{"compound": "rock salt AgF", "space_group": "Fm-3m", "observed": "formation enthalpy = -48.5 kcal/mol, or -1.05 eV/atom (NaCl type, 298 K)", "method": "r2SCAN", "formation energy per atom [eV per atom]": -1.1}
{"compound": "AlBr3", "space_group": "P21/c", "observed": "formation enthalpy = -527.2 kJ/mol (monoclinic, 298 K)", "method": "r2SCAN+rVV10", "formation energy per atom [eV per atom]": -1.2}
{"compound": "honeycomb IrLi2O3", "method": "r2SCAN+rVV10", "formation energy per atom [eV per atom]": -1.6}
{"compound": "BaB6", "space_group": "Pm-3m", "observed": "formation enthalpy = -79.6 kcal/mol (298 K)", "method": "HSE06", "formation energy per atom [eV per atom]": -0.5}
{"compound": "cubic elpasolite Cs2F6KMn", "method": "rev-vdW-DF2", "formation energy per atom [eV per atom]": -2.9}
{"compound": "ClO8Pb2Se2V", "space_group": "P21", "method": "LDA", "formation energy per atom [eV per atom]": -1.6}
{"compound": "As2Mn2Sr", "space_group": "P-3m1", "method": "r2SCAN+D4", "formation energy per atom [eV per atom]": -0.9}
{"compound": "cubic As2Si", "observed": "As2Si (Pbam): formation enthalpy = -0.03835 eV/atom (298 K, direct synthesis drop calorimetry)", "method": "MS2", "formation energy per atom [eV per atom]": 0.0}
{"compound": "SnP2S6", "space_group": "R3", "method": "PBEsol", "formation energy per atom [eV per atom]": -0.3}
{"compound": "AlFe", "space_group": "Pm-3m", "observed": "formation enthalpy = -50 kJ/mol (thermochemical measurement)", "method": "r2SCAN0", "formation energy per atom [eV per atom]": -0.2}
{"compound": "kamiokite (Fe2Mo3O8)", "method": "r2SCAN", "formation energy per atom [eV per atom]": -1.9}
{"compound": "NiCr2O4", "space_group": "Fd-3m", "observed": "formation enthalpy = -1375.7 kJ/mol (cubic, 298 K)", "method": "r2SCAN+U", "formation energy per atom [eV per atom]": -2.0}